First-principles data

aluminum(III) oxide (Pbcn, #60) by optB88-vdW => computed widest gap near the Fermi level 5.927 eV, computed gap between filled and empty levels 5.927 eV; vs measured: Al2O3 (phase not stated): band gap 8.7 eV (approximate value)
Mg2AgGaS4 (I-42m), P substituting for S, 1 in 16 by HSE06 => computed widest gap near the Fermi level 1.543 eV, computed gap between filled and empty levels 1.130 eV, net spin moment of the cell 1 μB, largest spin moment on one atom 0.274 μB
Ga8P7As (R3), neutral P vacancy (site 1 of 3), 32-atom cell by HSE06 => computed widest gap near the Fermi level 0.456 eV, computed gap between filled and empty levels 0.000 eV
BaTiNiP₂ (I4̄m2, #119), Zn dopant on a Ni site, 1 out of 5 by HSE06 => computed widest gap near the Fermi level 0.482 eV
SrCl4 (P-1), I substituting for Cl (site 3 of 4), 1 in 24 by AM05 => computed widest gap near the Fermi level 2.258 eV, computed gap between filled and empty levels 2.258 eV
GaAl3PAs3 (Amm2), neutral Ga-on-P antisite, 64-atom cell by HSE06 (remark: doubtful) => computed widest gap near the Fermi level 0.602 eV
ordered GaSe₀.₂₅S₀.₇₅ (P6̄m2, #187) by HSE06+D3(BJ) => computed widest gap near the Fermi level 2.155 eV, computed gap between filled and empty levels 2.155 eV
ordered InP₀.₇₅As₀.₂₅ (Pm, #6), Si dopant on an In site (site 1 of 8), 1 out of 16 by HSE06 (remark: doubtful) => computed widest gap near the Fermi level 0.791 eV, net spin moment of the cell 0.250 μB, largest spin moment on one atom 0.034 μB
4H-zinc monosulfide (P6₃mc, #186), Sn dopant on a Zn site (site 1 of 2), doped with 6.25% tin by SG4 => computed widest gap near the Fermi level 0.803 eV, computed gap between filled and empty levels 0.803 eV; vs measured: undoped ZnS (4H, P63mc): band gap 3.85 eV
Cs3MnH5 (I4/mcm), Ba substituting for Cs (8-fold site), 1 in 12 by B3PW91 => computed widest gap near the Fermi level 2.579 eV, net spin moment of the cell 19 μB, largest spin moment on one atom 4.369 μB
ordered In₀.₂Ga₀.₈As₀.₂Sb₀.₈ (Cm, #8) by PBEsol0 (remark: doubtful: the k-mesh, or the interpolation on it, may be too coarse) => computed widest gap near the Fermi level 0.523 eV, computed gap between filled and empty levels 0.523 eV
Sr2HfTe4 (Pbam) by PBEsol => computed widest gap near the Fermi level 0.217 eV, computed gap between filled and empty levels 0.217 eV
Ca₂LaNbO₆ (R3, #146), P dopant on an O site (next to 2 Ca, 1 La and 1 Nb), 1 out of 18 by LC-ωPBE => computed widest gap near the Fermi level 6.793 eV, computed gap between filled and empty levels 6.793 eV, net spin moment of the cell 1 μB, largest spin moment on one atom 0.574 μB
ordered Ga₀.₆Al₀.₄As₀.₈Sb₀.₂ (Cm, #8) by DD-RSH-CAM => computed widest gap near the Fermi level 1.583 eV, computed gap between filled and empty levels 1.583 eV
HfGe5N8 (R-3m) by HSE06 => computed widest gap near the Fermi level 2.302 eV, computed gap between filled and empty levels 2.302 eV
Na₂H₂Ni₃P₂O₁₀ (P1̄, #2), S dopant on an O site (site 3 of 4), 1 out of 20 by HISS => computed widest gap near the Fermi level 5.265 eV, computed gap between filled and empty levels 5.265 eV, net spin moment of the cell 12 μB, largest spin moment on one atom 1.768 μB
NbGaF₆ (R3̄, #148) by HSE06 => computed widest gap near the Fermi level 4.119 eV, computed gap between filled and empty levels 4.119 eV
Ba3Ca3As2P4 (P-62m) by r²SCAN => computed widest gap near the Fermi level 0.398 eV, computed gap between filled and empty levels 0.398 eV
Cu2CdSiS4 (Pmn21), Ca substituting for Cu, 1 in 8 by HSE06 => computed widest gap near the Fermi level 1.901 eV, computed gap between filled and empty levels 0.000 eV; vs measured: undoped Cu2CdSiS4 (wurtz-stannite, Pmn21): band gap 2.45 eV (300 K, indirect)
Sr₃BSbO₃ (P6₃/mmc, #194), Se dopant on a Sb site, 1 out of 6 by HSE06 => computed widest gap near the Fermi level 2.512 eV, net spin moment of the cell 1 μB, largest spin moment on one atom 0.022 μB
mullite-type Bi₂Al₄O₉ by SCAN+rVV10 => computed widest gap near the Fermi level 3.174 eV, computed gap between filled and empty levels 3.174 eV
MgAuF₅ (P1̄, #2), neutral Au antisite on the Mg site, supercell size: 28 atoms by HISS => computed widest gap near the Fermi level 3.352 eV, computed gap between filled and empty levels 3.352 eV, net spin moment of the cell 1 μB, largest spin moment on one atom 0.651 μB
Li3ScB2O6 (P21/c), Al substituting for B, 1 in 8 by HSE06 => computed widest gap near the Fermi level 6.748 eV, computed gap between filled and empty levels 6.748 eV
triclinic bismuth orthoniobate, S dopant on an O site (site 6 of 8), 1 out of 16 by r2SCANh => computed widest gap near the Fermi level 3.322 eV, computed gap between filled and empty levels 3.322 eV; vs measured: undoped BiNbO4 (P-1): band gap 3.36 eV (powder, diffuse reflectance)